First-principles data

Crystal	Space group	Case	Functional	Remark	Result	expt.
Nb3Ti2Ge3	P63/mcm	-	PET-OMat-S (machine-learned potential)	-	K0 158 GPa	-
orthorhombic LaTiNO₂	No. 51	-	CHGNet 0.3.0 (machine-learned potential)	-	ΔE (vs. Imma phase) 7.59 meV/atom	-
high quartz (silica)	-	(0001) biaxial strain, ε = -0.8%	r2SCAN	-	calculated bandgap energy 6.3 eV	unstrained SiO2 (amorphous): band gap 8.9 eV (approximate)
monoclinic ZnSnGe₂O₄	No. 8	-	rev-vdW-DF2	-	mean bond length between the Zn site and its 4 nearest neighbours 2.150 angstrom	-
orthorhombic InGaPSb	No. 25	-	PBE	-	lowest zone-centre optic mode frequency (negative when imaginary) 56.47 cm⁻¹	-
h-boron nitride	No. 194	-	GW (G0W0@PBE)	-	calculated smallest direct gap 4.990 eV	BN (hexagonal layered, P63/mmc): smallest direct gap 6.36 eV (film, 300 K, photocurrent excitation spectroscopy)
HfTiWC	P-6m2	-	PBE	-	near-Fermi-level density of states (DOS, window half-width ≈ 0.2 eV) 0.966 states/eV per atom	-
antiperovskite Sc₃InC	No. 221	-	PBEsol	-	lattice parameter along the a axis 4.506 angstrom; density ρ 4.750 g/cc; mean nearest-neighbour (NN) spacing 2.440 angstrom	a = 4.54 Å (powder)
tetragonal Ni (nickel)	No. 139	-	TPSS	-	calculated bandgap energy 0.0 eV	Ni (Fm-3m): band gap 0 eV (a metal, no gap)
orthorhombic Hf₃GeO₈	No. 65	12 GPa	LAK	-	mean atomic volume 10 Å³ per atom	-
monoclinic Sn₅Si₇	No. 8	-	GFN1-xTB (tight binding)	-	mean atomic volume 26 Å³ per atom	-
tetragonal WRu	No. 123	-	PET-OMat-S (machine-learned potential)	-	modulus of rigidity (Hill average) 124.4 GPa; polycrystalline Young's modulus (Hill) 326.7 GPa; C11 494.3 GPa; C12 134.7 GPa; C13 234.3 GPa; C33 422.8 GPa	-
tetragonal ordered In₀.₅Al₀.₅Sb	No. 115	-1% [100] uniaxial strain	PBE	-	mean atomic volume 33 Å³ per atom	-
orthorhombic CuBiSCl₂	No. 63	-	PBE+D3(BJ)	-	electron effective mass 0.43 mₑ	-
hexagonal Gd2O3	P-3m1	-	PBEsol+U	-	maximum site-projected spin moment 6.848 μ_B	-
trigonal VHfTaC₃	No. 164	-1.6% [0001] uniaxial strain	PET-OMat-S (machine-learned potential)	-	mean atomic volume 11 Å³ per atom	-
tetragonal BaSrZr₂O₆	No. 123	-	r2SCAN	-	calculated bandgap energy 3.8 eV	-
trigonal ordered AlSe₀.₆₂₅S₀.₃₇₅	No. 156	-	PBE+D3(BJ)	without LO-TO splitting	ω_max(Γ) 478 cm⁻¹	-
ZrSi	F-43m	at 12 GPa	PBEsol	-	lattice parameter along the a axis 5.723 angstrom; density ρ 4.227 g/cc; mean nearest-neighbour (NN) spacing 2.478 angstrom	ZrSi (phase not stated) at ambient pressure: density 5.654 g/cm³ (X-ray)
rhombohedral H₂SnWO₆	No. 148	-	PBEsol	-	density ρ 7.474 g/cc; mean nearest-neighbour (NN) spacing 1.551 angstrom; lattice parameter along the a axis 4.659 angstrom; c-axis length 14.20 angstrom; mean bond length between the Sn site and its 6 nearest neighbours 2.080 angstrom	-
tetragonal ordered Ba₀.₅Sr₀.₅O₁₀	No. 89	-1% [110] uniaxial strain	PBE+D3(BJ)	-	lattice parameter along the a axis 5.711 angstrom; c-axis length 9.135 angstrom; density ρ 3.038 g/cc; mean nearest-neighbour (NN) spacing 1.399 angstrom; shortest O–X distance (X in the first shell) 1.233 angstrom; longest O–X distance (X = first-shell neighbor) 1.277 angstrom	-
cubic antiperovskite Ca₃PbO	-	-1% [110] uniaxial strain	r2SCAN	-	energy difference ΔE with respect to the unstrained lattice 0.970 meV/atom; uniaxial stress (tension positive) -1.235 GPa	-
In5GaSbPAs4	Pm	-	PBE	-	heat of formation -0.2 eV per atom	-
rhombohedral LaYScAlO₆	No. 146	-	SCAN	-	electron effective mass 1.89 mₑ	-
trigonal ZrTiS₃Se	No. 156	-	r2SCAN+D3(BJ)	-	heat of formation -1.6 eV per atom	-
tetragonal Pb₂TiTaO₆	No. 123	-	MACE-MPA-0 (machine-learned potential)	without LO-TO splitting	ω_max(Γ) 541 cm⁻¹	-
CrReS6	P4/m	at 5 GPa	PBEsol	-	lattice parameter along the a axis 5.746 angstrom; c-axis length 4.414 angstrom; density ρ 4.907 g/cc; mean nearest-neighbour (NN) spacing 2.134 angstrom; shortest Re–X distance (X in the first shell) 2.207 angstrom; longest Re–X distance (X = first-shell neighbor) 2.311 angstrom	-
monoclinic In₂Ga₈As₅Sb₅	No. 8	(001) biaxial strain, ε = +2%	PBEsol	-	lattice parameter along the a axis 35.27 angstrom; unit-cell edge length b 4.317 angstrom; c-axis length 7.207 angstrom; density ρ 5.379 g/cc; mean nearest-neighbour (NN) spacing 2.545 angstrom; shortest As–X distance (X in the first shell) 2.460 angstrom	-
tetragonal GdRuNiSi₂	No. 119	+2.25% [001] uniaxial strain	r2SCAN	-	magnetization M 1.5 μ_B/atom	-
orthorhombic ordered Cs₀.₇₅Rb₀.₂₅Cl	No. 65	+2% [010] uniaxial strain	PBE	-	lattice parameter along the a axis 8.278 angstrom; unit-cell edge length b 16.93 angstrom; c-axis length 4.136 angstrom; density ρ 3.588 g/cc; mean nearest-neighbour (NN) spacing 3.575 angstrom; shortest Cl–X distance (X in the first shell) 3.556 angstrom	-
Al2AsSb	R3m	+2% uniaxial strain along [11-20]	r2SCAN	-	lowest zone-centre optic mode frequency (negative when imaginary) 63.83 cm⁻¹	-
Ge2SSe	-	sheet, +2% uniaxial strain along a shortest lattice vector	LDA	-	lowest zone-centre optic mode frequency (negative when imaginary) 67.57 cm⁻¹	-